Simulation summary

Calculations on Co1 O6 Sr2 Ta1 (#194) with DFT (r2SCAN) yield a volume of 12 Å³ per atom. Calculations on H2Si2O3 (R-3m) with r2SCAN+D4 yield a volume of 12 Å³ per atom. When H2Si2O3 (R-3) is measured, the volume is 13.20 Å³/atom (diffraction). With HSE06+D3, we obtain for B3As2P (Cc) a volume of 13 Å³ per atom. With DFT (r2SCAN), we obtain for Ba3 Cs2 Mo3 O20 Re2 (#122) a volume of 18 Å³ per atom. With DFT (r2SCAN), we obtain for Si1 Zr3 (#86) a volume of 21 Å³ per atom. With DFT (r2SCAN), we obtain for Sn3Ge (I-42d) a volume of 32 Å³ per atom. Calculations on Al16 O23 (#1) with DFT (r2SCAN) yield a volume of 10 Å³ per atom. Calculations on In2 O18 Zn15 (#38) with DFT (r2SCAN) yield a volume of 12 Å³ per atom. Calculations on C1 O2 Sc3 (#15) with DFT (r2SCAN) yield a volume of 12 Å³ per atom. Calculations on Te2 Ti1 (#165) with r2SCAN+rVV10 yield a volume of 29 Å³ per atom. Experimentally, Te2 Ti1 (P-3m1) has a volume of 26.76 Å³/atom (diffraction). With r2SCAN+rVV10, we obtain for Ac1 Si2 (#131) a volume of 24 Å³ per atom. Calculations on PbMg3Be8Te12 (P1) with HSEsol yield a volume of 26 Å³ per atom. Calculations on Al2 Se4 Zn1 (#82) with r2SCAN+rVV10 yield a volume of 24 Å³ per atom. Experimentally, it has a volume of 23.58 Å³/atom (diffraction). With DFT (r2SCAN), we obtain for Pb2CrO4 (P42/mbc) a volume of 16 Å³ per atom. Calculations on Al16 O40 Pd1 Ti7 (#25) with hybrid DFT (HSE06) yield a volume of 10 Å³ per atom. Calculations on YScBr3 (C2/m) with HSE06+D3 yield a volume of 27 Å³ per atom. With DFT (LDA), we obtain for Pd6 Sn1 Y1 (#225) a volume of 16 Å³ per atom. Calculations on Bi2 Mg1 Te4 (#36) with r2SCAN+rVV10 yield a volume of 33 Å³ per atom. With hybrid DFT (HSE06), we obtain for K1 Rh1 Se3 Zn1 (#160) a volume of 23 Å³ per atom. With DFT (r2SCAN), we obtain for ZnAlNS (Pca21) a volume of 14 Å³ per atom. With DFT (r2SCAN), we obtain for Ti2Fe3Sb2 (R3m) a volume of 15 Å³ per atom. With DFT (r2SCAN), we obtain for Cu4 Si1 (#63) a volume of 12 Å³ per atom. With r2SCAN+rVV10, we obtain for ordered K0.5Na0.5Ag2VO4 (#2) a volume of 15 Å³ per atom. Calculations on Nb2 Pd1 Se6 (#36) with rev-vdW-DF2 yield a volume of 22 Å³ per atom.